DFT results

Calculations on Ca₃Ni₂O₆ (I4/mmm) with DFT (r2SCAN) yield a largest site-resolved magnetic moment of 0.78 μB, a magnetisation μ0M of 0.00 T, a magnitude of the spin polarisation of the Fermi-level density of states of 0.00 % and a ferromagnetic stabilization energy relative to the lowest competing magnetic order of -11 meV per magnetic atom.

With BEEF-vdW, we obtain for Ag₂SiS₃ (P2₁/c) (compare: mixture) a formation energy calculated with the BEEF-vdW functional of -0.391 eV/atom, a Bayesian error estimate for the energy of formation (BEEF-vdW) of 0.069 eV/atom, a spread in the energy relative to the mixture of competing phases of 8 meV atom⁻¹ and a fraction of the ensemble in which it is lower in energy than the mixture of competing phases of 11 %.

With Meep, on r2SCAN with the gap of HSE06, we obtain for In₆ReO₁₂ (R3̄) (gap: HSE06) a mask's best-focus shift between two pitches of 16.1 nm and a dense-line contrast of the mask of 100 %.

Calculations on Ni3Sn (Pmmn) with DFT (r2SCAN) yield a mass density of 9.76 g/cm3, an energy above the lowest-energy combination of other phases of 14 meV atom⁻¹, a cohesive energy of 4.43 eV/atom and a density of states at the Fermi energy of 0.57 per eV per atom.

Calculations on Mg₂ZnS₃ (Cmc2₁) with r2SCAN+rVV10 yield a direction-averaged CLTE at 300 K (full QHA with r2SCAN) of 5.6 ×10⁻⁶ K⁻¹, a proportion of the positive part of the thermal expansion coefficient α at 300 K cancelled by phonons with Grüneisen parameter γ < 0, from the r2SCAN functional of 28 % and an abs(mean αL − 17 × 10⁻⁶/K) at 300 K (r²SCAN+vdW) of 11.56 ×10⁻⁶ K⁻¹.

Calculations on Na₂GeO₃ (P2₁2₁2₁) with G₀W₀@r2SCAN (with r2SCAN's spin-orbit coupling added) yield a calculated direct QP gap (G₀W₀+SOC) of 6.11 eV and a calculated difference between the direct and fundamental band gaps (G0W0+SOC) of 0.05 eV.

Calculations on CsSm₂CuSe₄ (Cmcm) with hybrid DFT (HSE06) (remark: 4f levels left out) yield a calculated energy band gap of 1.62 eV.

With r2SCAN+rVV10, averaged at 300 K, we obtain for Li₂HgSnTe₄ (I4̄2m) an average hole effective mass of 0.60 m_e.

Calculations on ZnGa₂GeN₄ (Pmn2₁) (carriers: electrons) with PBEsol, with the gap widened to HSE06's yield an electronic dielectric constant with a scissor shift to the HSE06 band gap of 5.2 and a total (electronic + ionic) dielectric constant with the gap shifted to that of HSE06 of 9.9.

Calculations on Mn₃Ru₁₃ (Amm2) with DFT (r2SCAN) yield a largest site-resolved magnetic moment of 3.43 μB, a magnetisation μ0M of 0.08 T, a magnitude of the spin polarisation of the Fermi-level density of states of 0.00 % and a ferromagnetic stabilization energy relative to the lowest competing magnetic order of -138 meV per magnetic atom.

With r2SCAN+D4, we obtain for NbOF₃ (P2₁2₁2₁) an average volume per atom of 13.1 A^3/atom.

With DFT (r2SCAN), we obtain for BaTi₂O₅ (C2) a lattice contribution to the thermal conductivity at 300 K, maximized over direction (Boltzmann equation, r2SCAN functional) of 3.09 W m-1 K-1.

Calculations on Sc₄Ni₃Ga (R3̄m) with G₀W₀@r2SCAN yield a hot-electron lifetime at 2 eV (G0W0) of 6.9 fs, an electron λ_inel (2 eV, G₀W₀) of 1.63 nm, an electron λ_inel (5 eV, G₀W₀) of 0.3 nm, a quasihole lifetime at 2 eV from one-shot GW of 4.4 fs and an inelastic mean free path (IMFP) of 2 eV holes from G₀W₀ of 0.4 nm.

Calculations on the (001) surface of Cd3ZnSe4 (I-42m) with r2SCAN+rVV10 yield a surface energy σ of 0.62 J/m^2.

Calculations on Sc₂Ni₆C (P4/mmm) with DFT (r2SCAN) yield a median-to-maximum ratio of the plasma frequencies along the three principal axes of 1, a solar absorptivity of a planar surface of 44 %, a visible light transmittance of a film 10 nm thick of 24 %, a LSPR quality factor −ε′/ε″ (λ = 633 nm) of 0.21, an optical reflectance for 633 nm light of 59 % and a polarization contrast in reflectance at 633 nm of 18 points.

With DFT (r2SCAN), we obtain for PbSiTeO₆ (P312) a κph,a (300 K, r2SCAN BTE) of 6.98 W m-1 K-1, a r2SCAN lattice thermal conductivity κL in the b direction at 300 K from the phonon Boltzmann equation of 6.98 W m-1 K-1, a phonon thermal conductivity along the c axis at 300 K from r2SCAN Boltzmann transport calculations of 2.64 W m-1 K-1, a thermal-conductivity-weighted median phonon mean free path at 300 K from r2SCAN BTE calculations of 13.2 nm, a direction-averaged phonon thermal conductivity of the isotopically pure crystal at 300 K from the Boltzmann transport equation with r2SCAN of 5.60 W m-1 K-1 and a relative weight of four-phonon processes in the scattering of heat-conducting phonons at 300 K (r2SCAN Boltzmann transport) of 13.6 %.

Calculations on the (201) TiIrGe surface (Pnma) with DFT (r2SCAN) (remark: perhaps lowered by a distortion) yield a surface energy σ of 1.87 J/m^2.

Calculations on CaLaFeTaO₆ (Pc) with DFT (r2SCAN) yield an elastic shear modulus of 55 GPa and a Young's modulus E of 149 GPa.

Calculations on the (102) surface of PrZnSbO (P4/nmm) with r2SCAN+rVV10 yield a surface energy σ of 0.75 J/m^2.

Calculations on LiGdTe₂ (R3̄m) with hybrid DFT (HSE06) yield a calculated minimum direct energy gap of 1.84 eV.

With r2SCAN, for the best-conducting or the mean polarisation, we obtain for LaFe₂Ge₂ (I4/mmm) (remark: above a zero of ε1 at 0.81 eV that is too damped to count) a lowest plasmon energy for the most conductive or the average polarisation of 15.06 eV.

Calculations on Lu₃S₄ (I4/mmm) with the bands' velocities (r2SCAN, with PBEsol's spin-orbit correction) yield a r²SCAN intraband plasma frequency with spin-orbit coupling correction, if any of 3.97 eV.

With DFT (r2SCAN), we obtain for Tb₂CoOs₃ (R3̄m) a bulk elastic modulus of 191 GPa.

Calculations on zinc-blende ZnS (F-43m) with r2SCAN, at 300 K with vibrations yield a r2SCAN volume at 300 K including vibrational effects of 19.74 A^3/atom. As measured, it has a volume of 19.09 Å³/atom (diffraction).